Simulation summary

Formula  Symmetry  System  Functional  Calculated bandgap [eV]  lab value
ThAgSbO  P4/nmm  -  DFT-r2SCAN  0.00  -
BiSbTeS2  Pnma  -  DFT-HSE06  1.62  -
NbOCl2  C2  -  DFT-HSE06  1.82  -
RbAuF6  R-3  -  DD-r2SCANH with spin-orbit coupling  7.15  -
CsRbSnClF3  Pnma  -  DFT-HSE06  3.08  -
CaSc2O4  Pnma  -  DD-r2SCANH  6.23  -
Cd5Ti7SnO20  P1  -  DFT-HSE06  1.75  -
Y2CH2  P-3m1  -  DFT-r2SCAN  0.00  -
PdSnS  R3  -  DFT-HSE06  0.50  -
Mg2In  I41/amd  -  DFT-r2SCAN  0.00  Mg2In (P-62m): band gap = 0 eV (a metal, no gap)
epsilon-Ti2N  P42/mnm  -  r2SCAN+rVV10  0.00  -
KMgHF2  P4/mmm  -  DD-RSH-CAM  9.96  -
YAgTe2  P3m1  -  DFT-HSE06  1.72  -
BaAlGeH  P3m1  -  DFT-HSE06  1.23  -
ThTiBr4Cl4  C2  -  DFT-HSE06  3.05  -
Mg3(BO3)2  Pnnm  -  DFT-HSE06  7.27  -
Tl6TeS2  P31m  -  DFT-HSE06  1.25  -
ScVO4  P-43m  -  DFT-r2SCAN  3.18  ScVO4 (I41/amd): optical gap = 3.49 eV (77 K, lowest band of the luminescence excitation spectrum)
ferroelectric LiTaO3  -  -  DFT-HSE06  5.42  band gap = 4.64 eV (optical absorption edge)
Ni4AlB4  Immm  -  DFT-r2SCAN  0.00  -
CsSrI3  Pm-3m  -  DFT-HSE06  4.61  -
Rb2ZrF6  P-3m1  -  DFT-HSE06  9.14  -
LiBeH3  C2  -  DFT-HSE06  5.70  -
CaGeTe2  Pm  -  DFT-HSE06  1.32  -
Na2Pb2O3  I213  -  DFT-HSE06  1.66  -
KBH4  P63mc  -  DFT-HSE06  7.44  -
o-LiBH4  -  -  DFT-HSE06  8.18  -
NaCl-type SnSb  -  -  DFT-r2SCAN  0.00  SnSb (alloy, R-3m): band gap = 0 eV (metallic, no gap)
SrPtAl  P4/nmm  -  DFT-r2SCAN  0.00  -
ThCuGeP  P4/nmm  -  DFT-r2SCAN  0.00  -
wurtzite InSb  -  non-spin-polarized  DFT-r2SCAN  0.05  InSb (F-43m): band gap = 0.16 eV
BiSb3O6  P-1  -  DFT-HSE06  2.90  -